DFT results

## Ti4Ru3 (R-3), using the Ti4Co3 cell parameters
r²SCAN results
mean density of states in a window of roughly ±0.4 eV centred on E_F: 0.639 states/eV per atom

## LaIrSn2 (Cmcm)
HSE results
mean density of states in a window of roughly ±0.2 eV centred on E_F: 0.360 states/eV per atom

## SrCrF4 (I4/mcm), ferromagnetic configuration
TASK results
largest atomic spin magnetic moment: 3.860 μB

## ZnSe (P63mc), started as P63mc (form 1)
GGA-PBEsol results
volume: 22 A^3/atom
experiment: ZnSe (F-43m): volume 22.76 Å³/atom (diffraction)

## K2AgYb3S6 (C2/m)
SevenNet-l3i5 (machine-learned potential) results
remark: doubtful: it relaxed to a cell whose proportions differ from the given one's by over 8%; without LO-TO splitting
maximum zone-center phonon frequency (no LO-TO splitting): 242 cm^-1

## Sr2AuSn (Amm2), using the Sr2AuAl cell parameters
GGA-PBEsol results
theoretical energy band gap: 0.0 eV

## GdY3Al4O12 (Pm)
HSE results
remark: doubtful: it includes the strain energy of another functional's geometry
E_f: -3.5 eV/atom

## Cd2HgS3 (P3m1)
r²SCAN results
theoretical energy band gap: 0.7 eV

## SeOH2 (Pca2_1)
DFT-LDA results
theoretical energy band gap: 1.8 eV

## Cs2HI (P4/mbm)
DFT-LDA results
theoretical minimum direct band gap: 2.751 eV

## Ta2Mo3 (C2/m)
rev-vdW-DF2 results
volume: 16 A^3/atom

## SnTa2S2Se4 (P3m1)
rev-vdW-DF2 results
mean density of states in a window of roughly ±0.2 eV centred on E_F: 0.564 states/eV per atom

## tetradecafluoropentacene (P2_1/c), -2% (010) biaxial strain
r2SCAN+D3(BJ) results
electron effective mass: 2.23 mₑ

## CsCrO2 (Fd-3m)
DFT-LDA results
remark: doubtful: it includes the strain energy of another functional's geometry
E_f: -1.8 eV/atom

## Fe2Si8As3P5 (P1), P1 order with 47% unlike pairs
HSE results
volume: 16 A^3/atom

## Cs2NaRhF6 (Fm-3m)
HSE results
E_f: -2.6 eV/atom

## CoFeBi2O8 (Cmmm), 3 GPa
r²SCAN results
magnetic moment: 0.4 Bohr magnetons per atom

## RuNb3CrN5 (Imm2)
r²SCAN results
mean density of states in a window of roughly ±0.2 eV centred on E_F: 0.383 states/eV per atom
spin polarization P close to the Fermi level: 20.44 %
largest atomic spin magnetic moment: 2.949 μB

## ordered GaSe0.25S0.75 (Pm)
evGW0@r2SCAN results
theoretical energy band gap: 2.7 eV

## Ba2Cu2AsSbF2 (P4mm), -2.4% (001) biaxial strain
r²SCAN results
lattice strain perpendicular to the (001) planes: 3.411 %

## ordered NiSi0.5Ge0.5 (Fm-3m), 8 GPa
GGA-PBEsol results
remark: without LO-TO splitting
maximum zone-center phonon frequency (no LO-TO splitting): 255 cm^-1

## BeCu2PbTe4 (Ama2)
optPBE-vdW results
remark: doubtful: it includes the strain energy of another functional's geometry
energy difference ΔE with respect to the I-4 ordered configuration: 9.491 meV atom⁻¹

## NiGe (P213)
BEEF-vdW results
theoretical energy band gap: 0.0 eV

## FePdAs (P4/nmm)
rVV10 results
polycrystalline transverse sound velocity: 1.800 km s⁻¹
θ_D from elastic constants: 248.3 K

## gamma-trigermanium tetranitride, -2.4% (110) biaxial strain
HSE results
energy at which optical absorption first reaches 10 per micrometre: 5.619 eV
reflectivity R(λ = 589 nm): 15.90 %
refractive index at 589 nm: 2.326
extinction coefficient at 589 nm: 0.000
refractive index at 193 nm: 2.953
extinction coefficient at 193 nm: 0.378
experiment: unstrained Ge3N4 (Fd-3m): refractive index 2.4 (Brillouin scattering combined with laser ultrasonics)

## molybdenum(IV) selenide (P-6m2)
r2SCAN+D3(BJ) results
volume: 22 A^3/atom

## ZrIrSi (Pnma)
r2SCAN+SOC results
theoretical energy band gap: 0.0 eV
experiment: band gap 0 eV (a metal, no gap)

## L12 Pd3Sn (Pm-3m)
HSE results
volume: 16 A^3/atom
experiment: volume 15.61 Å³/atom (diffraction)

## BaSrNi2Sn2 (Cm), (001)-plane biaxial strain: +1.5%, cell clamped out of plane
GGA-PBEsol results
mean density of states in a window of roughly ±0.2 eV centred on E_F: 0.572 states/eV per atom
ΔE vs. the undeformed cell: 3.825 meV atom⁻¹
avg. in-plane stress (+ = tension): 1.641 GPa

## RuTiTaO6 (P42nm)
GGA-PBEsol results
volume: 11 A^3/atom

## Nb8Fe (Fmmm), at 4 GPa
MEAM (force field) results
volume: 17 A^3/atom

## trimanganese tellurate (R-3)
r2SCAN+rVV10 results
E_f: -1.8 eV/atom